AuTiHfN [Cmcm, no. 63] was studied in r²SCAN, where its volume equals 14.4 Å³ per atom.

Al₁₃In₃S₂₁ [Cm, no. 8] was studied in r²SCAN, where its volume equals 23.3 Å³ per atom.

Co₂AsO₄Cl [P2₁/m, no. 11] was studied in r2SCAN+U, where its volume equals 14.1 Å³ per atom. When it is measured, the volume is 13.98 Å³/atom (diffraction).

Cu₄La [I4/mmm, no. 139] was studied in r²SCAN, where its volume equals 17.0 Å³ per atom. When Cu4La (I-4m2) is measured, the volume is 16.92 Å³/atom (diffraction).

Rh₁₂NiFe₃ [P4/mmm, no. 123] was studied in r²SCAN, where its volume equals 13.4 Å³ per atom.

Within r2SCAN+rVV10, Y6Si2Te3S [C2/m] is found to have a volume of 26.4 Å³ per atom.

Ni₃Ge₂S₂ [R-3m, no. 166] was studied in r²SCAN, where its volume equals 14.5 Å³ per atom.

Within r2SCAN+rVV10, AuCs₆Cl₅ [C2/m, no. 12] is found to have a volume of 42.1 Å³ per atom.

SnHf₂N MAX phase was studied in r²SCAN, where its volume equals 16.6 Å³ per atom.

Within r2SCAN+U+rVV10, V₃As₂O₉ [P4bm, no. 100] is found to have a volume of 12.2 Å³ per atom.

Mg₃Fe₃As₄O₁₆ [P2₁/c, no. 14] was studied in r2SCAN+U, where its volume equals 12.4 Å³ per atom.

Sr2RhRuO8 [P1] was studied in r²SCAN, where its volume equals 14.5 Å³ per atom.